{"formula": "MgCu2", "sg": "I4/mmm, tetragonal", "case": "uniaxial strain ε = +3% along [100]", "experiment": "unstrained MgCu2 (Fd-3m): volume 14.42 Å³/atom (diffraction)", "xc": "DFT-PBE", "V/N [Å3/atom]": 14.4}